| compound | space group | system | lab value | method | result |
|---|---|---|---|---|---|
| FeZn3O4 | Amm2 | spins 120° spiral | - | LDA | net magnetization 0.00 μB/atom |
| TaNO2F6 | C2/m | - | - | BEEF-vdW | mean atomic volume 15.3 Å³/atom |
| HgMg6Te7 | I-4m2 | - | - | MACE-MPA-0 (machine-learned potential) | ΔH_f -0.80 eV/atom |
| IF5 (iodine(V) fluoride) | Cmc2_1 | +3% biaxial strain in the (001) plane | unstrained IF5 (C2/c): volume = 15.91 Å³/atom (diffraction) | rev-vdW-DF2 | mean atomic volume 17.4 Å³/atom |
| Ag5PdAl | P1 | at 16 GPa | - | HSE | calculated E_g 0.00 eV |
| Ta2Re4W | C2/m | - | - | r²SCAN | bulk elastic modulus 320 GPa |
| Ni5Ag3 | Fmmm | -2.4% uniaxial strain along [100] | - | GGA-PBEsol | mean atomic volume 12.6 Å³/atom |
| C6HF2N3O6 | C2 | - | - | HSE06+D3 | d_avg (F site to first-shell neighbours) 1.315 Å |